Calculated properties

Crystal; Space group; System; experimental value; Functional; Remark; Maximum zone-center phonon frequency (no LO-TO splitting) [cm-1]
InS; C2/m; +3% biaxial strain in the (010) plane, other dimensions held; unstrained InS (Pnnm): highest zone-centre phonon = 317.6 cm⁻¹ (single crystal, 300 K, Raman scattering); PBE+D3(BJ); without LO-TO splitting; 270
ordered Si0.5Ge0.25Sn0.25; P3m1; +3% biaxial strain in the (0001) plane; -; r2SCAN; without LO-TO splitting; 373
C2MoSi; P3m1; +2.4% biaxial strain in the (0001) plane; -; r2SCAN; without LO-TO splitting; 765
AlB2-type B2Zr; -; -; -; PET-OMat-S (machine-learned potential); without LO-TO splitting; 748
ordered Ba0.5Sr0.5ZrO3; Amm2; -; -; PBEsol; without LO-TO splitting; 754
AlAsGa2N4; P-4m2; -; -; PET-OMAD-S (machine-learned potential); without LO-TO splitting; 664
C2MoTiW; R3m; -; -; PET-OMat-S (machine-learned potential); without LO-TO splitting; 635
O4TaV; Cmmm; on the lattice of TaWO4; -; PBE; without LO-TO splitting; 587
GeO3Sn; Amm2; -; -; PBE; without LO-TO splitting; 658
AgMo3; Pm-3m; -; -; PBE; without LO-TO splitting; 225
PtS2; P-3m1; -; PtS2 (P-3m1): highest zone-centre phonon = 343 cm⁻¹ (film, Raman); LDA; without LO-TO splitting; 353
tetragonal HfO2; -; at 8 GPa; HfO2 (P21/c) at ambient pressure: highest zone-centre phonon = 773 cm⁻¹ (Raman scattering); PET-MAD-S 1.6 (machine-learned potential); without LO-TO splitting; 706
KLaO6Ti2; Amm2; -; -; MACE-MPA-0 (machine-learned potential); without LO-TO splitting; 739
ordered GaSe0.25S0.75; Pm; -; -; PET-MAD-S 1.6 (machine-learned potential); "doubtful: it relaxed to a cell whose proportions differ from the given one's by over 8%; without LO-TO splitting"; 393
CHf3N; R-3; -; -; PET-OMat-S (machine-learned potential); without LO-TO splitting; 597
Hg2Te3Zn; Imm2; -; -; Stillinger-Weber (force field); without LO-TO splitting; 259
Ca2CdMgPd; Imm2; -; -; PET-OMat-S (machine-learned potential); without LO-TO splitting; 243
C2HfMo; P4/mmm; -; -; PET-MAD-S 1.6 (machine-learned potential); without LO-TO splitting; 625
SiV3; Fm-3m; -; -; SevenNet-l3i5 (machine-learned potential); without LO-TO splitting; 295
Cd2HgTe3; P3m1; -; -; PBE+D3; without LO-TO splitting; 154
cubic K3Sb; Fm-3m; at 1 GPa; -; PBE; without LO-TO splitting; 120
ZrGeO4; Cmmm; -; ZrGeO4 (I41/a): highest zone-centre phonon = 802 cm⁻¹ (powder, Raman spectroscopy); PBEsol; without LO-TO splitting; 781
Ag4OS; P-43m; -; -; PBEsol; without LO-TO splitting; 515
AgAu2N; P4/mmm; +0.5% biaxial strain in the (001) plane; -; PBE; without LO-TO splitting; 458